Calculated properties

* Lu2RuFeSi2 (space group P-4m2), on the lattice of Ce2RuFeSi2: PBEsol mean nearest-neighbour distance 2.552 Å, mean distance between the lutetium site and the 10 closest atoms 3.015 Å
* BrIn (space group Cmcm), -1% uniaxial strain along [100]: rev-vdW-DF2 (remark: without LO-TO splitting) highest phonon wavenumber at q = 0 (without LO–TO splitting) 93 cm^-1
* rock-salt TiN (space group Fm-3m): LDA density of states within about 0.2 eV of the Fermi energy 0.406 states/eV per atom, mean carrier speed at the Fermi energy 7.268 10⁵ m/s
* CdSSeSn (space group R3m): PBEsol electron band mass 0.49 m0
* AgTeTl (space group Pnma): r2SCAN aggregate shear-wave velocity V_S 1.164 km s⁻¹, elastic-constant Debye temperature T_D 127.8 K
* PdAuPb4 (space group I422): PBE density of states within about 0.2 eV of the Fermi energy 0.460 states/eV per atom
* Hf3SiO8 (space group P-43m): MACE-MPA-0+D3(BJ) (machine-learned potential) mean atomic volume 10.4 Å^3/atom
* CdSSeZn (space group Pmm2): PBE unit-cell edge length a 4.075 Å, lattice parameter b 4.123 Å, c-axis length 5.885 Å, volumetric mass density 4.850 g/cm³, mean nearest-neighbour distance 2.463 Å, shortest Se nearest-neighbour distance 2.487 Å
* CrO₃Y (space group Pnma), -2% biaxial strain in the (100) plane: r2SCAN (remark: not the ground state) unit-cell edge length a 5.647 Å, lattice parameter b 7.401 Å, c-axis length 5.141 Å, volumetric mass density 5.839 g/cm³, mean nearest-neighbour distance 2.017 Å, shortest Y nearest-neighbour distance 2.209 Å; vs observed: CrO3Y (Pnma): a = 5.522, b = 7.534, c = 5.242 Å (290 K, joint Rietveld refinement of X-ray and neutron powder diffraction, on the paper's own axes); unstrained CrO3Y (perovskite, Pnma): density = 5.746 g/cm³ (from unit-cell volume)
* Fe₂O₃ (space group R3̄c), -3% uniaxial strain along [0001], other dimensions held: MACE-MPA-0 (machine-learned potential) E(ε) − E(0) 6.875 meV atom⁻¹, axial stress under uniaxial loading (tensile positive) -6.375 GPa
* stishovite (SiO2) (space group P42/mnm): PBE calculated band gap 5.01 eV; vs observed: optical gap = 8.75 eV (single crystal, 290 K, optical absorption threshold)
* CaSnF6 (space group R-3): r2SCAN calculated direct gap E_g,dir 6.291 eV
* BiBr₆Cs₂Tl (space group Fm3̄m), -1.6% biaxial strain in the (001) plane: PBE hole effective mass m_h* harmonically averaged over directions 0.164 m0, E(ε) − E(0) 2.833 meV atom⁻¹, mean in-plane normal stress in the tension-positive convention -0.638 GPa
* Ge₁₁Pb (space group P3m1): PET-OMAD-S (machine-learned potential) min. optical phonon freq. at Γ (imag. as negative) 23.38 cm^-1
* Al₄IrNiPt₂ (space group Pmm2): PBEsol formation energy per atom -0.86 eV atom⁻¹
* Al₃AsPSb (space group P3m1): PET-MAD-S 1.6 (machine-learned potential) Hill shear modulus 35.87 GPa, aggregate Young's modulus Y (VRH) 90.77 GPa, elastic stiffness c11 114.5 GPa, elastic stiffness c12 40.09 GPa, elastic stiffness c13 34.16 GPa, elastic stiffness c33 134.5 GPa
* O₆PbSnTi₂ (space group P4/mmm), on the lattice of PbSnZr2O6: optB88-vdW (remark: doubtful) hole effective mass m_h* harmonically averaged over directions 0.513 m0
* GeMgSb₂ (space group R3̄m): PET-OMat-S (machine-learned potential) mean atomic volume 25.5 Å^3/atom
* Cd₂Mn₂N (space group Cmmm): PET-OMat-S (machine-learned potential) (remark: doubtful) formation energy per atom 0.12 eV atom⁻¹
* AlGa₃N₅Tl (space group R3m): PET-MAD-S 1.6+D3(BJ) (machine-learned potential) B_0 176 GPa
* Fe₂GaN (space group P2₁), +2% biaxial strain in the (010) plane: PBEsol density of states within about 0.2 eV of the Fermi energy 0.645 states/eV per atom, spin polarization P close to the Fermi level -55.02 %, highest spin moment of any atom 1.686 Bohr magnetons, E(ε) − E(0) 6.628 meV atom⁻¹, mean in-plane normal stress in the tension-positive convention 4.941 GPa
* B₃BaLiS₆ (space group Cc), +3% biaxial strain in the (001) plane: PBE (remark: doubtful) electron band mass 1.68 m0
* BaO₃Pb (space group Imma), +0.5% uniaxial strain along [100]: PBEsol min. optical phonon freq. at Γ (imag. as negative) 54.78 cm^-1
* 2H-NbS₂: rev-vdW-DF2 calculated band gap 0.00 eV; vs observed: band gap = 0 eV (2H, a metal, no gap)